Computed values

Within DFT (PBEsol), Au3 C6 Fe1 N6 (space group P3̄1m) is found to have a mean density of states in a window of roughly ±0.4 eV centred on EF of 0.465 states/eV per atom, a spin polarization near EF of -14.40 % and a highest spin moment of any atom of 0.202 μB.
Co9 Cu5 (space group Amm2) (biaxially strained by +3.6% in the (001) plane, cell otherwise fixed) was studied in MEAM (force field), where its total energy per atom referenced to zero strain equals 26.53 meV atom⁻¹ and its mean in-plane normal stress in the tension-positive convention equals 11.24 GPa.
Within r2SCAN meta-GGA, Al1 Ga1 Hg1 Ni3 (space group Pmmm) (-1% (001) biaxial strain) is found to have a longest Ga–neighbour distance in the first coordination sphere of 2.498 Å and a strain along the (001) plane normal of 1.242 %.
Au1 Cu2 Ga1 Se4 (space group I4̄2m) (biaxially strained by +2% in the (100) plane, cell otherwise fixed) was studied in vdW-DF2, where its computed E_gap equals 0.00 eV.
CoRh4 (space group I4/m) (on the lattice of IrRh4) was studied in r2SCAN meta-GGA, where its second-order elastic constant C13 equals 168.6 GPa, its second-order elastic constant C33 equals 307.7 GPa, its second-order elastic constant C44 equals 141.7 GPa, its highest spin moment of any atom equals 2.314 μB, its Poisson's ratio (Hill) equals 0.276 and its longitudinal sound velocity vl (polycrystalline) equals 5.377 km s⁻¹.
Within WC, CuCN2 (space group P63/mmc) is found to have a mean density of states in a window of roughly ±0.2 eV centred on EF of 0.716 states/eV per atom.
Zr3TeS5 (space group P31m) was studied in DFT-LDA (remark: doubtful: it includes the strain energy of another functional's geometry), where its formation enthalpy equals -1.54 eV/atom.
Cl1 Cs1 Ge1 O6 (space group P312) (ε_[112̄0] = +1.6%, uniaxial) was studied in HSE06 hybrid DFT, where its computed E_gap equals 4.11 eV.
Within r2SCAN meta-GGA, a two-dimensional crystal of Cl2 Nb1 Se2 (-2% in-plane uniaxial strain perpendicular to the shortest lattice vector) is found to have a total energy per atom referenced to zero strain of 2.759 meV atom⁻¹ and a uniaxial stress (tension positive) of -1.126 N/m.
Sn1 Te4 Zr1 (space group Imm2) was studied in rev-vdW-DF2, where its volume per atom equals 30.0 A^3/atom.
Within vdW-DF2, Al2Ni (space group Pnma) is found to have a computed E_gap of 0.00 eV.
Experimentally, WO2 (P21/c) at ambient pressure has a volume of 11.09 Å³/atom (diffraction). Within optB88-vdW, rutile WO₂ (space group P4₂/mnm) (at 3 GPa) is found to have a volume per atom of 11.2 A^3/atom.
Within PET-OMat-S (machine-learned potential), Lu2 Pd6 Sc3 Y1 (space group Immm) (ε_[001] = -0.5%, uniaxial) is found to have a volume per atom of 19.5 A^3/atom.
FeSbP (space group Pmn21) (on the lattice of RuSbP) was studied in PBEsol+DMFT, where its largest screened d-shell local moment in the paramagnetic phase equals 0.731 μB, its largest instantaneous d-electron local moment equals 1.815 μB and its mass enhancement m*/m equals 1.956.
ordered GaAs₀.₅Sb₀.₅ (space group Fdd2) (I4̄ ordering) was studied in DFT (PBEsol), where its E − E(I4̄2d ordering) equals 0.000 meV atom⁻¹.
Within LAK, Cl5 Rb2 Sb1 Se1 (space group I4mm) is found to have a median optical transition energy of 8.120 eV.
Br3 Ge1 H4 N1 (space group R3) was studied in SevenNet-0+D3(BJ) (machine-learned potential), where its volume per atom equals 20.1 A^3/atom.
Ga1 Hf4 N2 Ni1 (space group P6̄m2) was studied in RPA@r2SCAN, where its formation enthalpy equals -1.03 eV/atom.
Co2 Cu1 Sn2 (space group Pmma) (-0.8% (100) biaxial strain) was studied in r2SCAN meta-GGA, where its mean density of states in a window of roughly ±0.2 eV centred on EF equals 0.432 states/eV per atom, its spin polarization near EF equals -4.57 % and its highest spin moment of any atom equals 0.849 μB.
Within DD-r2SCANH, C4 Cl3 Co1 O4 Si1 (space group R3) is found to have a computed Eg (direct) of 7.480 eV.
Within optB86b-vdW, Cu1 Pd1 Sc2 (space group Fm3̄m) is found to have a mean density of states in a window of roughly ±0.2 eV centred on EF of 0.746 states/eV per atom, an average electron speed at the Fermi level of 4.776 10⁵ m/s, a GH of 39.34 GPa, an isotropic Young's modulus in the Voigt–Reuss–Hill (VRH) scheme of 105.2 GPa, a second-order elastic constant C11 of 146.7 GPa and a second-order elastic constant C12 of 87.30 GPa.
Within SevenNet-l3i5 (machine-learned potential), Co1 Ga1 Ni2 (space group P4/mmm) is found to have a GH of 67.84 GPa, an isotropic Young's modulus in the Voigt–Reuss–Hill (VRH) scheme of 181.0 GPa, a second-order elastic constant C11 of 219.4 GPa, a second-order elastic constant C12 of 160.2 GPa, a second-order elastic constant C13 of 157.6 GPa and a second-order elastic constant C33 of 248.1 GPa.
Within DFT (PBEsol), CoCuIn (space group I4mm) (at 8 GPa) is found to have a volume per atom of 13.0 A^3/atom.
Within HSE06 hybrid DFT, Cu4Pb2SeSTe4 (space group Cm) is found to have a volume per atom of 27.4 A^3/atom.